First-principles data

Task: estimate the WC result for NaGaPH (No. 156).
Answer: theoretical Eg 1.79 eV

Task: estimate the SG4 result for LaMgAg2In2 (No. 164).
Answer: formation energy -0.33 eV atom⁻¹

Task: estimate the DFT-PBEsol result for Ti2Pt2Ni2InAl (P-4m2) (at 6 GPa).
Answer: near-Fermi-level density of states (DOS, window half-width ≈ 0.2 eV) 0.791 states/eV per atom

Task: estimate the DFT-r2SCAN result for ordered CdSn0.5Si0.5N2 (No. 82) (remark: without LO-TO splitting).
Answer: highest Γ-point phonon frequency 811 cm-1

Task: estimate the MACE-MPA-0 (machine-learned potential) result for WCu2 (No. 191) (remark: without LO-TO splitting).
Answer: highest Γ-point phonon frequency 274 cm-1

Q: What does DFT-PBEsol give for Na2Ag3Br5 (No. 12) (remark: doubtful)?
A: The reciprocal of the direction-averaged inverse hole effective mass is 0.762 mₑ.

Task: estimate the PET-OMat-S (machine-learned potential) result for TiAu3 (No. 123).
Answer: lowest zone-center optical phonon frequency (negative if imaginary) 60.31 cm-1

Task: estimate the DFT-r2SCAN result for Sc2ZrNbGe2 (P-4m2).
Answer: formation energy -0.74 eV atom⁻¹

Task: estimate the r²SCAN-L result for Au2Cu2SnSb (No. 107) (-2% biaxial strain in the (001) plane).
Answer: near-Fermi-level density of states (DOS, window half-width ≈ 0.2 eV) 0.327 states/eV per atom

Q: What does optB88-vdW give for VTi2S3Se3 (No. 156)?
A: The net magnetization is 0.09 μ_B/atom.

Task: estimate the DFT-HSE06 result for HfZrIn (No. 129).
Answer: atomic volume 23.2 Å³ per atom

Q: What does DFT-r2SCAN give for InAl2PAs2 (No. 156) (+1% uniaxial strain along [0001])?
A: The lowest zone-center optical phonon frequency (negative if imaginary) is 54.02 cm-1, the average κL at 300 K is 21.92 W/(m K), the lattice contribution to the thermal conductivity normal to the c axis at 300 K is 25.75 W/(m K), the lattice thermal conductivity κL along c at 300 K is 14.25 W/(m K) and the isotropic average of the lattice thermal conductivity tensor at 300 K in the absence of isotopic disorder is 21.94 W/(m K).

Q: What does MS2 give for Hf5Pt3 (No. 115) (+2% uniaxial strain along [001])?
A: The near-Fermi-level density of states (DOS, window half-width ≈ 0.2 eV) is 0.728 states/eV per atom.

Task: estimate the DFT-HSE06 result for Cs2Rb2BeP2 (No. 166).
Answer: atomic volume 38.7 Å³ per atom

Task: estimate the DFT-PBEsol result for ZnVAlO4 (No. 74).
Answer: bulk modulus B0 198 GPa

Task: estimate the PET-OMAD-S (machine-learned potential) result for AgMg2GaSe4 (I-42m).
Answer: elastic stiffness c44 20.82 GPa, Hill-averaged Poisson ratio 0.355, polycrystalline longitudinal elastic wave velocity vl 4.027 km s⁻¹, transverse wave speed cT in a polycrystalline solid 1.911 km s⁻¹ and Debye temperature (elastic) 218.3 K

In experiments on CdSe (P63mc), the volume is 28.05 Å³/atom (diffraction).
Q: What does bond-order (force field) give for cubic CdSe (No. 216)?
A: The atomic volume is 27.6 Å³ per atom.

Task: estimate the DFT-PBEsol result for ordered Zn2SbI0.5Br0.5 (No. 82) (remark: doubtful).
Answer: static dielectric constant ε0 15.3

Task: estimate the DFT-PBEsol result for BaIrGe2 (No. 166).
Answer: lowest zone-center optical phonon frequency (negative if imaginary) 63.16 cm-1

Q: What does DFT-r2SCAN give for Cd3Zn3S2Te4 (No. 8)?
A: The atomic volume is 28.5 Å³ per atom.

Task: estimate the r²SCAN+SOC result for LaPtP (P63/mmc).
Answer: atomic volume 21.2 Å³ per atom

Q: What does SevenNet-0 (machine-learned potential) give for BaGaGeF (No. 129)?
A: The Hill shear modulus is 13.45 GPa, the E_Hill is 36.45 GPa, the elastic stiffness c11 is 72.44 GPa, the elastic stiffness c12 is 33.31 GPa, the elastic stiffness c13 is 35.23 GPa and the elastic stiffness c33 is 41.67 GPa.

Task: estimate the PET-OMat-S (machine-learned potential) result for MgSc2Pd3 (P4/mmm) (+3.6% uniaxial strain along [110]).
Answer: lowest zone-center optical phonon frequency (negative if imaginary) 72.65 cm-1

Task: estimate the SCAN result for BeCd3Te3S (Cm) (remark: doubtful: it includes the strain energy of another functional's geometry).
Answer: formation energy -0.54 eV atom⁻¹

Task: estimate the DFT-PBEsol result for Cs2AuCl (No. 166).
Answer: formation energy -1.07 eV atom⁻¹

Task: estimate the SevenNet-l3i5 (machine-learned potential) result for RbAg2RhF6 (R-3) (remark: without LO-TO splitting).
Answer: highest Γ-point phonon frequency 456 cm-1

Q: What does DFT-HSE06 give for ordered Si0.5Sn0.5 (No. 186) (+1% biaxial strain in the (0001) plane)?
A: The cell parameter a is 4.288 angstrom, the c is 27.66 angstrom, the ρ_calc is 4.427 g cm⁻³, the average nearest-neighbour interatomic distance is 2.606 angstrom, the minimum first-shell coordination distance d_min of Sn is 2.602 angstrom and the distance from tin to the furthest atom in its first coordination sphere is 2.619 angstrom.

Q: What does DFT-r2SCAN give for AgSeO4 (No. 2) (on the lattice of AgSO4)?
A: The average nearest-neighbour interatomic distance is 1.726 angstrom and the mean Se-site bond distance (CN = 4) is 1.650 angstrom.

Task: estimate the MN12-L result for B2CTe (No. 122).
Answer: electron band mass 0.26 mₑ

Task: estimate the r²SCAN+D3(BJ) result for ordered NbSe0.75S1.25 (No. 8) (remark: without LO-TO splitting).
Answer: highest Γ-point phonon frequency 379 cm-1

Task: estimate the SevenNet-l3i5 (machine-learned potential) result for CaPdAs (No. 187).
Answer: formation energy -0.98 eV atom⁻¹

Experimentally, GeS2 (I-42d) has a volume of 22.88 Å³/atom (diffraction).
Task: estimate the SOGGA11 result for GeS2 (No. 136).
Answer: atomic volume 20.6 Å³ per atom